PBEsol+U gives tetragonal AgNi₂AlO₄ [I4̄2m, no. 121] a net spin moment of 0.50 μB per atom.
DFT-PBEsol gives orthorhombic FeCo₃B₂ [Fmm2, no. 42] a net spin moment of 0.80 μB per atom.
DFT-r2SCAN predicts that orthorhombic TiIrPtFe [Pmmm, no. 47] (remark: doubtful) has a net spin moment of 0.67 μB per atom.
DFT-HSE06 gives trigonal W₂VSe₄Te₂ [P3m1, no. 156] a net spin moment of 0.11 μB per atom.
mTASK gives tetragonal MnCuZn₆ [P4/mmm, no. 123] ((001) plane strained biaxially by +1%) a net spin moment of 0.48 μB per atom.
PBEsol+SOC gives trigonal Fe₂Co₃Ge [P3̄m1, no. 164] (under uniaxial strain of -3% in the [0001] direction, other dimensions fixed) a net spin moment of 1.64 μB per atom.
LDA+U gives Sr2MnZnO2Se2 [Cm] a net spin moment of 0.00 μB per atom.
DFT-r2SCAN gives tetragonal Ca₂NiN₂ [I4/mmm, no. 139] a net spin moment of 0.00 μB per atom.
DFT-PBEsol gives cubic Fe₃Ge [Fm3̄m, no. 225] ((110) plane strained biaxially by +1%) a net spin moment of 1.29 μB per atom. In experiments on unstrained Fe3Ge (Fm-3m), the saturation moment per atom is 1.323 μB (saturation magnetisation).
DFT-HSE06 predicts that monoclinic MoTlOCl₄ [C2, no. 5] ((100) plane strained biaxially by -1.5%) has a net spin moment of 0.14 μB per atom.
r2SCAN+D3(BJ) gives rhombohedral Ti₃Mg₂ [R3̄m, no. 166] (-2.4% (0001) biaxial strain, out-of-plane dimension fixed) a net spin moment of 0.42 μB per atom.
rVV10 predicts that monoclinic Mg₂MnI₆ [C2/m, no. 12] has a net spin moment of 0.56 μB per atom.
DFT-HSE06 predicts that trigonal Zr₂VSe₃Te₃ [P3m1, no. 156] has a net spin moment of 0.18 μB per atom.
DFT (LDA) gives rhombohedral RuCuBi₂O₆ [R3, no. 146] (remark: not the ground state) a net spin moment of 0.06 μB per atom.
DFT-r2SCAN gives tetragonal Gd₂ScInO [P4/mmm, no. 123] (remark: not the ground state) a net spin moment of 3.15 μB per atom.
rev-vdW-DF2+SOC gives inverse Heusler Mn2FeAl [F-43m] (remark: doubtful) a net spin moment of 0.26 μB per atom.
LDA+U gives O3-NaFeO₂ (remark: not the ground state) a net spin moment of 1.25 μB per atom. Experiment gives it a saturation moment per atom of 1.25 μB (in a saturating field, pulsed-field magnetization to 25 T).
WC predicts that rhombohedral AuCrS₂ [R3̄m, no. 166] has a net spin moment of 0.00 μB per atom.
DFT (LDA) predicts that tetragonal Fe₈Co₂AlSn [I4/mmm, no. 139] has a net spin moment of 1.67 μB per atom.
DFT-PBEsol gives NiPtF6 [R-3] (+0.75% biaxial strain in the (10-10) plane) a net spin moment of 0.25 μB per atom. As measured, unstrained NiPtF6 (LiSbF6 type, R-3) has a saturation moment per atom of 0.136 μB (4.2 K, magnetization vs 1/H).
DFT-PBEsol predicts that orthorhombic Ti₄Co₃Cu [Pmmm, no. 47] has a net spin moment of 0.10 μB per atom.
DFT-PBEsol predicts that rhombohedral CrWCl₆ [R3̄, no. 148] (remark: not the ground state) has a net spin moment of 0.17 μB per atom.
AM05+SOC predicts that trigonal Hf₅FeS₆ [P3̄1m, no. 162] (remark: not the ground state) has a net spin moment of 0.30 μB per atom.
DFT-r2SCAN gives tetragonal Ti₄NbCo₅ [P4/mmm, no. 123] (at 4.5 GPa) a net spin moment of 0.54 μB per atom.
BEEF-vdW gives orthorhombic HfZr₂VN₄ [Pmmm, no. 47] (in the unit cell of HfZr₂TiN₄) a net spin moment of 0.00 μB per atom.
AM05 predicts that tetragonal FeIr₃ [P4/mmm, no. 123] ((110) plane strained biaxially by +2.4%) has a net spin moment of 0.00 μB per atom.
GAM predicts that TiAlO3 [R-3] has a net spin moment of 0.20 μB per atom.
DFT (LDA) gives trigonal VPt₂S₅Se [P3m1, no. 156] a net spin moment of 0.11 μB per atom.
DFT (LDA) gives tetragonal CoPdNi₂N [P4/mmm, no. 123] a net spin moment of 0.51 μB per atom.
DFT-HSE06 gives trigonal Ta₄TiCN₄ [P3m1, no. 156] a net spin moment of 0.06 μB per atom.
r2SCAN+rVV10 predicts that Mn2AsPSe8 [P-1] has a net spin moment of 0.40 μB per atom.
r2SCAN+rVV10 gives tetragonal Ni₃Si [I4/mmm, no. 139] (in the unit cell of Ni₃Ge) a net spin moment of 0.00 μB per atom.